We ran HSE06 on the (110) surface of LiH (Fm-3m) (14.2 Å film) and found that its calculated minimum direct energy gap is 4.088 eV.
When WNbSi4 (Cmmm) is calculated with PBEsol, the heat of formation is -0.5 eV per atom.
We ran PBE on zinc-blende Si0.5Sn0.5 and found that its arithmetic mean of the Voigt and Reuss shear moduli is 37.21 GPa, its Hill-averaged Young's modulus is 91.18 GPa, its elastic stiffness c11 is 91.22 GPa, its elastic stiffness c12 is 37.38 GPa, its elastic stiffness c44 is 46.21 GPa and its VRH Poisson's ratio is 0.225.
When the HfMgN2 (110) surface (I-42d) (6.9 Å film) is calculated with PBE, the surface energy γ is 1.7 J/m^2.
We ran optB88-vdW on the Cu5Ni (100) surface (C2/m) (4.1 Å film) and found that its surface energy γ is 1.6 J/m^2.
When Al3InGa2Te4S4 (Pm) is calculated with PBE, the V/N is 26 Å³ per atom.
When BaSnO3 (Pm-3m) is measured, the bulk modulus is 145.87 GPa (cubic, ceramic, 298 K, about 95% dense, derived from measured E and G). When cubic BaSnO3 (Pm-3m) is calculated with MACE-MPA-0 (machine-learned potential), the compression modulus is 133 GPa.
We ran HSE06 on Fe substituting for Mo in 2H-MoS2 (P63/mmc) (under +0.75% of biaxial strain in the (0001) plane, 1 in 8) and found that its calculated energy separation between the highest filled and lowest empty states is 0.158 eV, its total spin magnetic moment of the cell is 2 μB and its largest single-site spin moment (m_max) is 3.023 μB.
When LaTl3 (Pm-3m) is measured, a = 4.799 Å (experimental value quoted from Havinga et al. 1970). We ran r²SCAN on L12 LaTl3 (Pm-3m) and found that its unit cell dimension a is 4.864 Å.
When a nanosheet of 12R-PbI2 (3 layers) is calculated with PBE+D3, the ionization energy is 6.2 eV.
When rhombohedral BN is calculated with TPSS, the CBM effective mass is 0.50 mₑ.
When Ge3Sc6Sb6AsTe20 (P31m) is calculated with rVV10, the calculated largest gap near E_F is 0.316 eV and the calculated energy separation between the highest filled and lowest empty states is 0.000 eV.